Calculated properties

HSE06@PBE run on CuPt-type InAlP2, (11-20) face, 10.1 Å thick film finished: calculated minimum vertical band gap = 2.131 eV [experiment: Al0.5In0.5P (alloy, F-43m): smallest direct gap = 2.69 eV (film, 5 K)]
DFT (LDA) run on FePdSi2 [P21], (001) surface, 18.7 Å film (remark: doubtful: it includes the strain energy of another functional's geometry) finished: surface energy = 2.2 J m⁻²
DFT-PBEsol run on ScTaPd6 [P4/mmm], point defect Zr_Sc, site fraction 1/4 finished: a-axis length = 3.923 Å, lattice parameter c = 7.879 Å, average distance from the dopant site to its 12 nearest neighbors = 2.800 Å, ΔV_atom/V_atom = 0.351 %
PBE+D3(BJ) run on InGaAl2O6 [Cm], point defect V_O (q = 0) (site 3 of 6), 30-site supercell, all Δμ = 0 relative to the elemental phases (remark: doubtful: it includes the strain energy of another functional's geometry) finished: E_form = 3.8 eV
DFT-r2SCAN run on Zn3SiGe2N6 [C2/m], neutral Zn vacancy (site 2 of 2), 36-atom cell finished: average outward displacement of the defect's nearest neighbors = 0.075 Å, largest host-atom relaxation distance = 0.112 Å
SevenNet-l3i5 (machine-learned potential) run on PdFe3 [Fm-3m] finished: volume per atom = 13 Å³ per atom [experiment: PdFe3 (Pm-3m): volume = 13.91 Å³/atom (diffraction)]
DFT-PBEsol run on CoCu2 [C2/m], (110) surface, 4.7 Å film finished: work function = 4.4 eV
PBE+D4 run on MgZnBr4 [P2/m] finished: calculated minimum vertical band gap = 3.371 eV